Simulation summary

We ran DFT (LDA) on SnCaNP (No. 160) and found that its density of states N(E) averaged over approximately E_F ± 0.2 eV is 0.122 states/eV per atom.

We ran DFT (PBE) on PtNbSe4 (No. 10) (in the VPtSe4 lattice) and found that its density of states N(E) averaged over approximately E_F ± 0.2 eV is 0.631 states/eV per atom.

We ran DFT (PBE) on CsCl-type FeCo (-3% (001) biaxial strain) and found that its density of states N(E) averaged over approximately E_F ± 0.2 eV is 0.752 states/eV per atom, its avg. Fermi velocity v_F is 3.709 10⁵ m/s, its spin polarization P close to the Fermi level is -61.41 % and its maximum atom-resolved spin moment is 2.676 Bohr magnetons. Experiment gives unstrained FeCo (Pm-3m) an ordered moment of 2.8 μB (for Fe, ordered alloy, approximate, neutron diffraction and magnetization).

When Ru2NiAl (Fm-3m) (at 6 GPa) is calculated with DFT (PBEsol), the density of states N(E) averaged over approximately E_F ± 0.2 eV is 1.098 states/eV per atom and the avg. Fermi velocity v_F is 2.837 10⁵ m/s.

We ran PBE+D3(BJ) on GaBNSb (No. 187) and found that its density of states N(E) averaged over approximately E_F ± 0.2 eV is 0.095 states/eV per atom.

We ran DFT (PBEsol) on AlTiBi2O6 (No. 87) (at p = 6 GPa) (remark: doubtful) and found that its density of states N(E) averaged over approximately E_F ± 0.2 eV is 0.324 states/eV per atom.

When PdPtTe4 (No. 10) (+1% (001) biaxial strain) is calculated with DFT (PBEsol), the density of states N(E) averaged over approximately E_F ± 0.2 eV is 0.449 states/eV per atom, the elastic strain energy is 1.681 meV per atom and the mean in-plane stress (negative in compression) is 1.117 GPa.

When Pt2CdCoO4 (P2/m) is calculated with PBE+rVV10L (remark: doubtful: the average over energy may be far from the value at the Fermi level itself, and can even change the other way), the density of states N(E) averaged over approximately E_F ± 0.2 eV is 0.584 states/eV per atom.

When Co3PdGe2Si2 (No. 6) is calculated with DFT (r2SCAN), the density of states N(E) averaged over approximately E_F ± 0.2 eV is 0.316 states/eV per atom.

When GaCr3 (No. 223) is calculated with LAK, the density of states N(E) averaged over approximately E_F ± 0.2 eV is 0.637 states/eV per atom.

We ran DFT (r2SCAN) on rock-salt CrN (remark: not the ground state) and found that its density of states N(E) averaged over approximately E_F ± 0.2 eV is 0.297 states/eV per atom, its avg. Fermi velocity v_F is 2.784 10⁵ m/s, its spin polarization P close to the Fermi level is 72.93 % and its maximum atom-resolved spin moment is 2.869 Bohr magnetons. Experimentally, CrN (Fm-3m) has an ordered moment of 2.4 μB (for Cr, in the orthorhombic phase below the Néel point, by neutron diffraction).

When rock-salt SnSb (No. 225) (+3% (001) biaxial strain) is calculated with DFT (LDA), the density of states N(E) averaged over approximately E_F ± 0.2 eV is 0.485 states/eV per atom, the avg. Fermi velocity v_F is 12.73 10⁵ m/s, the elastic strain energy is 22.95 meV per atom and the mean in-plane stress (negative in compression) is 3.995 GPa.